First-principles data

According to hybrid DFT (HSE06), alpha-LaB3O6 has a calculated largest spacing between adjacent energy levels near the Fermi level of 7.339 eV and a calculated energy gap between occupied and unoccupied states of 7.339 eV.

According to hybrid DFT (HSE06), cubic AlAs has a calculated largest spacing between adjacent energy levels near the Fermi level of 2.142 eV and a calculated energy gap between occupied and unoccupied states of 2.142 eV. In the lab, it shows a band gap of 2.17 eV (300 K, indirect).

At the hybrid DFT (HSE06) level, GaAlO3 (Cm) shows a calculated largest spacing between adjacent energy levels near the Fermi level of 4.805 eV and a calculated energy gap between occupied and unoccupied states of 4.805 eV. In the lab, GaAlO3 (alloy, R-3c) shows a band gap of 6.45 eV (film, XPS energy-loss onset).

According to DFT-PBEsol, mercury replacing cadmium in RbCdZrF7 (Cmcm) (site fraction 1/4) has a calculated largest spacing between adjacent energy levels near the Fermi level of 4.021 eV and a calculated energy gap between occupied and unoccupied states of 4.021 eV.

At the BEEF-vdW level, bismuth replacing arsenic in Sb2AsS2 (C2/m) (site fraction 1/6) shows a calculated largest spacing between adjacent energy levels near the Fermi level of 0.375 eV and a calculated energy gap between occupied and unoccupied states of 0.375 eV.

At the DD-r2SCANH level, Mg2HfSnO6 (R3) shows a calculated largest spacing between adjacent energy levels near the Fermi level of 7.039 eV and a calculated energy gap between occupied and unoccupied states of 7.039 eV.

According to hybrid DFT (HSE06), indium replacing gallium in CsGaS3 (P21/c) (site fraction 1/8) has a calculated largest spacing between adjacent energy levels near the Fermi level of 3.568 eV and a calculated energy gap between occupied and unoccupied states of 3.568 eV. Measurements on undoped CsGaS3 (P21/c) find a band gap of 2.78 eV (powder, optical absorption edge).

At the hybrid DFT (HSE06) level, lead replacing silver in AgTl2AsSe4 (P1) (site fraction 1/4) (remark: doubtful: the run may have ended in a false, metastable or unconverged electronic or spin state) shows a calculated largest spacing between adjacent energy levels near the Fermi level of 0.647 eV.

At the GW (G₀W₀@r2SCAN) level, hexagonal HgO shows a calculated largest spacing between adjacent energy levels near the Fermi level of 2.832 eV and a calculated energy gap between occupied and unoccupied states of 2.832 eV. Experimentally, HgO (Pnma) has a band gap of 2.2 eV.

According to hybrid DFT (HSE06), neutral tellurium on the sulfur site (site 1 of 2) in a sheet of In4S2Se3Te (20-atom supercell) has a calculated largest spacing between adjacent energy levels near the Fermi level of 0.902 eV and a calculated energy gap between occupied and unoccupied states of 0.902 eV.

According to hybrid DFT (HSE06), arsenic replacing oxygen in delafossite CuAlO2 (R-3m) (site fraction 1/14) has a calculated largest spacing between adjacent energy levels near the Fermi level of 1.313 eV, a calculated energy gap between occupied and unoccupied states of 0.522 eV, a total spin magnetic moment of the cell of 1 Bohr magnetons and a highest spin moment of any atom of 0.325 Bohr magnetons.

At the GW (G₀W₀@HSE06) level, neutral gallium on the aluminum site (site 1 of 3) in ScGa2Al3N6 (P3m1) (36-atom supercell) shows a calculated largest spacing between adjacent energy levels near the Fermi level of 4.539 eV and a calculated energy gap between occupied and unoccupied states of 4.539 eV.

At the DFT-PBEsol level, neutral cadmium on the zinc site (site 1 of 2) in MgCd3Zn2O6 (Cm) (24-atom supercell) shows a calculated largest spacing between adjacent energy levels near the Fermi level of 0.244 eV and a calculated energy gap between occupied and unoccupied states of 0.244 eV.

According to optB88-vdW, selenium replacing iodine (site 2 of 2) in beta-BiI (site fraction 1/12) has a calculated largest spacing between adjacent energy levels near the Fermi level of 0.416 eV and a calculated energy gap between occupied and unoccupied states of 0.000 eV. In the lab, undoped BiI (C2/m) shows a band gap of 0.09 eV (ARPES).

According to DD-RSH-CAM, Rb2ScInCl6 (R-3) has a calculated largest spacing between adjacent energy levels near the Fermi level of 5.675 eV and a calculated energy gap between occupied and unoccupied states of 5.675 eV.

At the hybrid DFT (HSE06) level, Ba3Er2O5Cl2 (I4/mmm) shows a calculated largest spacing between adjacent energy levels near the Fermi level of 4.815 eV, a calculated energy gap between occupied and unoccupied states of 4.815 eV and a highest spin moment of any atom of 2.955 Bohr magnetons.